Calculated properties

According to PBEsol on HSE06 bands with spin–orbit coupling, tetragonal perovskite lead titanate has a directionally averaged hole mobility at room temperature of 74.80 cm2/V·s, a basal-plane hole mobility at room temperature of 94.20 cm2/V·s, a hole mobility μh along [001] at room temperature of 36.01 cm2/V·s, a μh (strain-plane average, 300 K) of 94.20 cm2/V·s and an out-of-plane hole mobility at room temperature (normal to the strain plane) of 36.01 cm2/V·s.
At the PBEsol on HSE06 bands with spin–orbit coupling level, ordered Sc0.5Ga0.5N [P-4m2] (remark: doubtful) shows a directionally averaged hole mobility at room temperature of 52.40 cm2/V·s, a basal-plane hole mobility at room temperature of 43.43 cm2/V·s and a hole mobility μh along [001] at room temperature of 70.36 cm2/V·s.
At the PBEsol on HSE06 bands with spin–orbit coupling level, GaYN2 [P-4m2] ((110) in-plane biaxial strain of +0.75%) shows a directionally averaged hole mobility at room temperature of 38.08 cm2/V·s, a μh (strain-plane average, 300 K) of 43.91 cm2/V·s and an out-of-plane hole mobility at room temperature (normal to the strain plane) of 26.40 cm2/V·s.
At the PBEsol on HSE06 bands with spin–orbit coupling level, 2H-SiC [P63mc] (+2% biaxial strain in the (0001) plane) (remark: doubtful) shows a directionally averaged hole mobility at room temperature of 388.4 cm2/V·s, a μh (strain-plane average, 300 K) of 178.9 cm2/V·s and an out-of-plane hole mobility at room temperature (normal to the strain plane) of 807.4 cm2/V·s. Measurements on unstrained SiC (4-layer polytype, P63mc) find a hole mobility of 120 cm²/(V s) (300 K, handbook's upper value for pure samples).